formula, space group, observed, theory, remark, result
InBr₃ (indium tribromide), "C2/m, no. 12", "a = 6.646, b = 11.641, c = 6.633 Å (diffraction, on the paper's own axes)", revPBE, it relaxed far from the starting structure, cell parameter a 7.060 Å; unit-cell parameter b 12.228 Å; unit-cell edge length c 8.946 Å; interaxial angle β 103.51 degrees
KBaB₅O₉, "P2₁/c, no. 14", -, SCAN, -, cell parameter a 6.676 Å; unit-cell parameter b 14.469 Å; unit-cell edge length c 8.468 Å; interaxial angle β 104.60 degrees
Heusler Ru₂MnGa, "Fm-3m, no. 225", "a = 5.992 Å (L21, 298 K)", HSE06+D3, -, cell parameter a 5.908 Å
C15 HfCo₂, -, a = 6.918 Å (C15 Cu2Mg type), rev-vdW-DF2, -, cell parameter a 6.810 Å
rock-salt silver monochloride, -, "a = 5.549 Å (chlorargyrite, rock salt, 299 K, X-ray diffraction)", HSE06 hybrid DFT, -, cell parameter a 5.606 Å
D022 vanadium trialuminide, "I4/mmm, no. 139", "a = 3.78, c = 8.321 Å (D022)", optB86b-vdW, -, cell parameter a 3.754 Å; unit-cell edge length c 8.283 Å
RbCuZrSe3, Cmcm, "a = 3.895 Å (single crystal, 293 K, single-crystal X-ray diffraction, on the paper's own axes)", optB88-vdW, -, cell parameter a 3.921 Å; unit-cell parameter b 15.137 Å; unit-cell edge length c 10.250 Å
Mg₄Nb₂O₉, "P-3c1, no. 165", "a = 5.161, c = 14.028 Å (diffraction)", PBE+D3, -, cell parameter a 5.168 Å; unit-cell edge length c 14.014 Å
L21 Co₂FeSi, -, "a = 5.64 Å (L2_1 Heusler, powder X-ray diffraction)", r2SCAN+rVV10, -, cell parameter a 5.586 Å
CaNb2O6, Pbcn, "a = 14.981, b = 5.749, c = 5.224 Å (powder, X-ray diffraction, on the paper's own axes)", DFT (PBE), -, cell parameter a 15.088 Å; unit-cell parameter b 5.920 Å
PtTe, "R-3m, no. 166", "a = 3.963, c = 19.983 Å (ZrCl type, monoclinic structure described in idealised rhombohedral symmetry, hexagonal axes)", r2SCAN0, -, cell parameter a 3.966 Å; unit-cell edge length c 20.252 Å
orthorhombic strontium dihydride, -, "a = 6.361, b = 3.857, c = 7.303 Å (293 K, diffraction, on the paper's own axes)", MS2, -, cell parameter a 6.326 Å; unit-cell parameter b 3.835 Å; unit-cell edge length c 7.283 Å
beta-NaFeO2-type lithium indium disulfide, -, "a = 6.887, b = 8.05, c = 6.474 Å (diffraction, on the paper's own axes)", r2SCAN+rVV10, -, cell parameter a 6.902 Å; unit-cell parameter b 8.048 Å; unit-cell edge length c 6.491 Å
ZrI₃ (zirconium(III) iodide), "Pmmn, no. 59", "a = 6.679, b = 12.594, c = 7.292 Å (293 K, diffraction, on the paper's own axes)", r2SCAN+D4, -, cell parameter a 6.661 Å; unit-cell parameter b 12.857 Å; unit-cell edge length c 7.431 Å
spinel mercury thiochromite, -, a = 10.237 Å (spinel), PBE+D3, D3 may have made this false, cell parameter a 10.208 Å
pyrite FeS2, Pa-3, a = 5.418 Å (pyrite), AM05, -, cell parameter a 5.314 Å
KDP-type monoammonium arsenate, -, "a = 7.694, c = 7.718 Å (tetragonal, paraelectric)", MS2, -, cell parameter a 7.597 Å; unit-cell edge length c 7.859 Å
rhombohedral zinc orthogermanate, -, "a = 14.22, c = 9.48 Å", BLYP, -, cell parameter a 14.584 Å; unit-cell edge length c 9.744 Å
Ba₆Al₄(B₆O₁₃)(B₆O₁₄)(BO₃)₂, "P-1, no. 2", -, PBE0, -, cell parameter a 7.038 Å; unit-cell parameter b 13.971 Å; unit-cell edge length c 14.739 Å; α 86.81 degrees; interaxial angle β 88.98 degrees; lattice angle γ 83.85 degrees
Ba₆SbB₃S₁₂, "P2₁/c, no. 14", -, DFT (PBE), -, cell parameter a 13.053 Å; unit-cell parameter b 21.254 Å; unit-cell edge length c 8.561 Å; interaxial angle β 102.22 degrees
perovskite rubidium cobalt trifluoride, -, a = 4.116 Å (perovskite), HSE06+D3, -, cell parameter a 4.107 Å
FeB-type manganese monoboride, "Pnma, no. 62", "a = 5.563, b = 2.977, c = 4.147 Å (300 K, diffraction, on the paper's own axes)", HSEsol, -, cell parameter a 5.764 Å; unit-cell parameter b 2.926 Å; unit-cell edge length c 4.229 Å
MnGeO₃ (manganese metagermanate), "Pbca, no. 61", "a = 5.477, b = 19.267, c = 9.248 Å (diffraction, on the paper's own axes)", vdW-DF2, -, cell parameter a 5.622 Å; unit-cell parameter b 19.805 Å; unit-cell edge length c 9.506 Å
PtS, P42/mmc, "a = 3.47, c = 6.12 Å (cooperite)", rVV10, -, cell parameter a 3.541 Å; unit-cell edge length c 6.217 Å
L21 Ni₂TaAl, -, a = 5.96 Å, r2SCAN0, -, cell parameter a 5.903 Å
Heusler Pd2HfAl, Fm-3m, "a = 6.37 Å (L2_1, polycrystal, powder XRD Rietveld)", revTPSS, -, cell parameter a 6.356 Å
AlB2-type ZrB2, P6/mmm, a = 3.17 Å (AlB2 type), PBE0, -, cell parameter a 3.159 Å; unit-cell edge length c 3.522 Å
CaIrO₃ (calcium iridate), "Cmcm, no. 63", "a = 3.147, b = 9.863, c = 7.299 Å (post-perovskite, Cmcm setting, quoted from earlier work, on the paper's own axes)", revPBE+D3, -, cell parameter a 3.183 Å; unit-cell parameter b 9.742 Å; unit-cell edge length c 7.302 Å
KSi₂P₃, "C2/c, no. 15", -, r2SCAN+rVV10, -, cell parameter a 10.137 Å; unit-cell parameter b 10.136 Å; unit-cell edge length c 20.989 Å; interaxial angle β 96.91 degrees
ZnIn2Te4, I-4, "a = 6.11, c = 12.2 Å (defect chalcopyrite, 298 K)", SCAN, -, cell parameter a 6.180 Å; unit-cell edge length c 12.443 Å
pyrophanite (manganese metatitanate), "R-3, no. 148", "a = 5.139, c = 14.283 Å (diffraction)", vdW-DF3-opt2, -, cell parameter a 5.101 Å; unit-cell edge length c 14.157 Å
pyrite-type SiP2, Pa-3, a = 5.681 Å (diffraction), HSE06+D3, -, cell parameter a 5.618 Å